Calculated properties

## BaTaNbO6 (space group Pmc2_1)
PBEsol results
average volume per atom: 14 A^3/atom

## LuF3 (space group Pm-3m), no spin
r²SCAN results
average volume per atom: 20 A^3/atom

## InTeI (space group Cmc2_1)
rev-vdW-DF2 results
average volume per atom: 38 A^3/atom
measured: InTeI (P21/c): volume = 38.96 Å³/atom (diffraction)

## HfZr3 (space group Pm-3m)
r²SCAN+rVV10 results
average volume per atom: 23 A^3/atom

## Lu2Mg2Ir (space group I4/mmm)
r²SCAN+rVV10 results
average volume per atom: 22 A^3/atom

## Au2InPb3 (space group P-4m2)
r²SCAN results
average volume per atom: 27 A^3/atom

## SbOCl (space group C2/m)
r²SCAN results
average volume per atom: 23 A^3/atom
measured: SbOCl (P21/c): volume = 22.66 Å³/atom (diffraction)

## Bi2Sb2SI2 (space group C2/m)
r²SCAN+D4 results
average volume per atom: 36 A^3/atom

## RhTe3 (space group Pnnm)
r²SCAN+D4 results
average volume per atom: 26 A^3/atom

## KBaInBr4 (space group I2_12_12_1)
r²SCAN+rVV10 results
average volume per atom: 33 A^3/atom

## ordered GaI0.5Br0.5 (space group P-1)
r²SCAN+D4 results
average volume per atom: 33 A^3/atom

## Hg2InNbS2 (space group P-6m2)
r²SCAN+rVV10 results
average volume per atom: 22 A^3/atom

## CaGe2 (space group I4_1/amd)
r²SCAN results
average volume per atom: 23 A^3/atom

## Hg2MoO4 (space group P2/c)
r²SCAN+U+rVV10 results
average volume per atom: 19 A^3/atom

## stannite Cu2ZnSiTe4 (space group I-42m)
HSE06 results
average volume per atom: 27 A^3/atom

## ZnGeO3 (space group R-3c)
HSE06 results
average volume per atom: 9 A^3/atom

## KCuO2 (space group Cmcm)
HSE06 results
average volume per atom: 18 A^3/atom
measured: volume = 17.39 Å³/atom (diffraction)

## Li2TiO3 (space group C2/m)
HSE06 results
average volume per atom: 9 A^3/atom
measured: Li2TiO3 (C2/c): volume = 8.86 Å³/atom (diffraction)

## Ba5Ac2Nb16O40 (space group Pm)
r²SCAN results
average volume per atom: 14 A^3/atom

## TiSnO4 (space group I4_1md)
r²SCAN results
average volume per atom: 11 A^3/atom

## Mo5Re2Os (space group Pmm2)
r²SCAN results
average volume per atom: 15 A^3/atom

## perovskite SrPdH3, no spin
r²SCAN results
average volume per atom: 11 A^3/atom

## TcRh2 (space group P-6m2)
PBEsol results
average volume per atom: 14 A^3/atom

## CsCl-type IrGa
r²SCAN results
average volume per atom: 14 A^3/atom
measured: volume = 13.55 Å³/atom (diffraction)

## Li2PdSn (space group Fm-3m)
r²SCAN results
average volume per atom: 15 A^3/atom

## scheelite CaCrO4
r²SCAN results
average volume per atom: 12 A^3/atom
measured: CaCrO4 (I41/amd): volume = 13.89 Å³/atom (diffraction)

## HoCu3Cl6 (space group R3)
r²SCAN results
average volume per atom: 24 A^3/atom

## Li2FeO3 (space group Immm)
r²SCAN+U results
average volume per atom: 8 A^3/atom

## Y2Os3Be (space group R-3m)
PBEsol results
average volume per atom: 17 A^3/atom

## CsPt3PbBi2 (space group R-3m)
r²SCAN results
average volume per atom: 33 A^3/atom

## NaCuTe2 (space group P4/nmm)
r²SCAN+rVV10 results
average volume per atom: 25 A^3/atom

## Nb2OCl7 (space group Cm)
r²SCAN+D4 results
average volume per atom: 26 A^3/atom